Simulation summary

crystal; symmetry; system; theory; result; experiment
SrAg2MnV2O8; C2/c; -; r2SCAN+U fit to orders, mean field; mean-field T_C from exchange constants fitted to the energies of magnetic configurations 8 K; -
Ti2B2C; R-3m; -; PBE; heat of formation -0.96 eV atom⁻¹; -
Sn2AcKO6; I-42m, tetragonal; gap: HSE06, wavelength: 589, thickness: 500; r2SCAN+rVV10 with independent particles and HSE06's gap, at 589 nm; "refractive index at 589 nm (for photon energies below the direct gap) 2.00; Δn at 589 nm (for hν < direct E_g) 0.011"; -
Th3Pr5S6; R-3m, rhombohedral; spin polarization neglected; r2SCAN+rVV10; "shear modulus G 27.6 GPa; Young's modulus E 75 GPa"; -
BaB2O4; P-1; -; G₀W₀@r2SCAN; theoretical minimum direct gap minus fundamental gap from G0W0, excluding exciton binding 0.15 eV; -
G-phase Fe16Nb6Si7; -; -; PBEsol+DMFT at 600 K with a fixed double counting; share of the density of states projected onto magnetic ions at the poorer gap edge in dynamical mean-field theory (0 if there is no gap or a wide band sets it) 0.0 %; -
MoMn2O5; I4_1/amd, tetragonal; transition: Néel; r2SCAN+U fit to orders; "T_N^MF (total-energy mapping) 81 K; Weiss temperature θ from a fit to spin-configuration energies -195 K; spin-wave bandwidth (total-energy mapping method) 14 meV; magnon velocity v_m by energy-mapping analysis 6.9 km/s"; -
Cu2PO4F; C2/c, monoclinic; -; r2SCAN; mean atomic volume 10.8 Å³ per atom; volume = 10.70 Å³/atom (diffraction)
Os3Zr4Cl2; P-4m2, tetragonal; -; PBE; magnetization M 0.00 μ_B/atom; -
AlNi6MnH; F-43m, cubic; transition: Curie; PBE linear response, Monte Carlo; Curie temperature from linear response 456 K; -
EuTlSe2; R-3m, rhombohedral; -; r2SCAN+U; "E(trivalent) − E(divalent) -0.52 eV per ion; volume contraction on going from the divalent to the trivalent state -2.1 %"; -
V3Fe2Li3O8; C2/m, monoclinic; -; r2SCAN+U+V; "average linear-response Hubbard U (r2SCAN) 6.15 eV; mean linear-response V (metal–ligand, r2SCAN) 0.69 eV"; -